Q: What does HSE12s give for HfSeTe (P3m1) (+3% biaxial strain in the (0001) plane)?
A: The computed band gap is 0.77 eV.

Q: What does HSEsol give for Ni$_2$PtGe$_3$ (P4/mmm, no. 123)?
A: The computed band gap is 0.00 eV.

Q: What does HSE give for Cd$_2$Ba$_3$Sb$_4$ (C2/m, no. 12)?
A: The computed band gap is 0.00 eV.

Task: estimate the TM result for TiZrBa$_2$O$_6$ (Fm$\bar{3}$m, no. 225) (+0.75% [111] uniaxial strain).
Answer: computed band gap 2.43 eV
Measurements on unstrained TiZrBa2O6 (alloy, Pm-3m) find a band gap of 3.3 eV (diffuse reflectance).